According to HSE06 hybrid DFT, AgBC4N4 (space group No. 215) has a volume of 19.3 Å³/atom.

At the r2SCAN meta-GGA level, Hg substituting for In (3-fold site) in IrIn3 (space group Cmcm) (1 in 18) shows a density of states within about 0.4 eV of the Fermi level of 0.371 states/eV per atom.

At the r2SCAN meta-GGA level, the point defect Ta(Nb) (3-fold site) in NbN (space group No. 189) (1/18 substitution) shows a lattice constant a of 5.225 Å, a lattice constant c of 2.909 Å, a mean distance from the doped site to its 3 nearest neighbours of 2.028 Å and a change in volume per atom of -0.001 %.

At the rVV10 level, a neutral Li interstitial in Hf2Zr2S5Se3 (space group P3m1) (36-atom cell) (remark: doubtful) shows a net spin moment of the cell of 0.147 μB and a largest spin moment on one atom of 0.021 μB.

At the HSE06 hybrid DFT level, CsRbCd2Sb2 (space group No. 164) shows a calculated widest gap near the Fermi level of 0.701 eV and a calculated gap between filled and empty levels of 0.701 eV.

At the HSE06 hybrid DFT level, HfZr2CN2 (110) (space group No. 139) (6.9 Å thick layer) shows a calculated band gap of 0.00 eV.

According to DFT (PBEsol), a neutral Cu vacancy in Sr2CuF6 (space group Cmce) (36-atom cell) has a mean outward shift of the defect site's first shell of neighbours of 0.308 Å and a largest shift of a host atom of 1.610 Å.

At the r2SCAN+rVV10 level, a sheet of PdNb2S2Se4 (space group C2/m) (2 layers) shows a mean distance to the nearest neighbour of 2.459 Å, a height between the outermost atoms of 9.594 Å and a mean spacing of the layers of 6.078 Å.

According to PET-MAD-S 1.6 (machine-learned potential), Pb6S2Te3Se (space group No. 5) (remark: doubtful: the cell and its end members may not have kept one structure) has an energy of mixing from Pb3SSe2 and Pb3STe2 in the C2/m structure of 6.500 meV/atom.

At the TPSS level, the point defect Ir(Si) (site 3 of 4) in 8H-SiC (12.5% Ir-doped) (remark: doubtful) shows a net spin moment of the cell of 0.002 μB and a largest spin moment on one atom of 0.001 μB.

According to HSE06 hybrid DFT, SnSi3 (100) (space group No. 59) (d_slab = 12.1 Å, hydrogen termination) has an ionization energy of 4.99 eV.

According to WC, Pd substituting for Mg in wolframite-type MgMoO4 (space group P2/c) (1 in 4) (remark: doubtful) has a calculated widest gap near the Fermi level of 0.380 eV. Experimentally, MgMoO4 (C2/m) has an optical gap of 4.97 eV (the energy at which the edge's Urbach tails converge, from 100 to 500 K, by optical absorption, on a single crystal).

According to r2SCAN+SOC, EuHg3 (space group No. 194) (remark: not the ground state) has a calculated band gap of 0.00 eV.

At the HSE06 hybrid DFT level, YAlCO (11-20) (space group No. 166) (8.6 Å thick layer) shows a mean distance to the nearest neighbour of 1.981 Å, a distance between the film's outermost nuclei of 6.933 Å and a shortest distance between two atoms of 1.738 Å.

According to DFT (PBEsol), PtAuAg2 (010) (space group No. 12) (7.1 Å thick layer) (remark: doubtful) has a density of states within about 0.2 eV of the Fermi level of 0.358 states/eV per atom.

At the r2SCAN+rVV10 level, vanadium at the aluminum position (next to 9 Al and 3 Mn) in gamma2-Mn5Al8 (1/16 substitution) (remark: doubtful) shows a density of states within about 0.4 eV of the Fermi level of 0.465 states/eV per atom, a spin polarisation near the Fermi level of -14.64 %, a net spin moment of the cell of 27.24 μB and a largest spin moment on one atom of 3.402 μB.

According to MACE-MPA-0 (machine-learned potential), Ti7Cu3Al4 (space group No. 99) has a formation energy of -0.27 eV/atom.

According to r2SCAN meta-GGA, the (001) surface of MnPt6Ni5 (space group P2/m) (19.4 Å film) (remark: doubtful) has a work function of 5.04 eV.

According to HSE06 hybrid DFT, a neutral In-on-Ga antisite (site 1 of 2) in InGaAlAs3 (space group C2) (36-atom cell, from the pure elements) (remark: doubtful: it includes the strain energy of another functional's geometry) has a formation energy of 0.28 eV.

According to vdW-DF-cx, the neutral point defect v(Mg) in Mg3PtPd2Zn3 (space group No. 189) (27-atom supercell) has a density of states within about 0.4 eV of the Fermi level of 0.343 states/eV per atom.

At the HSE06 hybrid DFT level, the point defect S(O) (site 2 of 4) in FeNbO4 (space group No. 12) (1/24 substitution) (remark: not the ground state) shows a calculated widest gap near the Fermi level of 2.223 eV, a calculated gap between filled and empty levels of 2.223 eV, a net spin moment of the cell of 30 μB and a largest spin moment on one atom of 4.158 μB. When undoped FeNbO4 (phase not stated) is measured, the optical gap is 2.05 eV (indirect, photoelectrolysis quantum efficiency).

According to rVV10, a free-standing 2D crystal of Ta2CrS5Se (space group No. 8) (thickness 1 layer) has a formation energy of -0.87 eV/atom.

According to optB86b-vdW, a free-standing 2D crystal of La2PbI2 (space group No. 164) (2 monolayers) has an ionization energy of 4.44 eV.

At the BEEF-vdW level, the point defect Fe(Si) in orthorhombic ZnSiN2 (space group No. 33) (1/8 substitution) (remark: doubtful: it includes the strain energy of another functional's geometry) shows a substitution energy of 4.89 eV.

According to mBEEF, Mg substituting for Si in Hf2Si (space group I4/mcm) (1 in 8) has a substitution energy of 3.57 eV.

According to DFT-LDA, the point defect N(O) (site 6 of 8) in SnO2 (space group No. 1) (6.25% N-doped) (remark: doubtful: differences from other cells or methods may come from unequal k-meshes, smearings or other settings) has a largest spin moment on one atom of 0.985 μB.

According to r2SCAN meta-GGA, MgAg5Zn (space group P4/mmm) has a density of states within about 0.4 eV of the Fermi level of 0.297 states/eV per atom.

According to r2SCAN meta-GGA, the point defect Cd(Mg) in Mg2Rh (space group No. 140) (1/16 substitution) has a density of states within about 0.4 eV of the Fermi level of 0.384 states/eV per atom.

According to r2SCAN meta-GGA, a neutral Ga vacancy in MgPt2Ga (space group P63/mmc) (32-atom cell) has a density of states within about 0.4 eV of the Fermi level of 0.373 states/eV per atom.

At the HSE06 hybrid DFT level, the (001) surface of HfCoSi2 (space group Cmcm) (7.8 Å film) (remark: doubtful) shows a work function of 4.41 eV.

According to r2SCAN+rVV10, RuRhCo2Ni (space group No. 8) (remark: doubtful: it includes the strain energy of another functional's geometry) has an energy of mixing from RuRhCo3 and RuRhNi3 in the Cm structure of 1.299 meV/atom.

According to sX-LDA, Ba2Ti3Se8 (110) (space group No. 12) (19.8 Å thick layer) has an electron affinity of 3.68 eV.